Computed values

DFT (r2SCAN) gives In2Si2O7 [C2/m] ([001] axis strained uniaxially by +1%) (remark: without LO-TO splitting) a top zone-centre optical mode of 1150 1/cm. Experimentally, unstrained In2Si2O7 (C2/m) has a highest zone-centre phonon of 1175 cm⁻¹ (infrared spectroscopy). DFT (r2SCAN) gives Zn5MgTe6 [P3m1] (remark: without LO-TO splitting) a top zone-centre optical mode of 289 1/cm. optB88-vdW predicts that CH3Cl [Cmc21] (remark: without LO-TO splitting) has a top zone-centre optical mode of 3059 1/cm. hybrid DFT (HSE06) gives SnCu2SiO6 [Pmm2] (applied [100]–[010] shear of +1.5%) (remark: not the ground state; without LO-TO splitting) a top zone-centre optical mode of 1006 1/cm.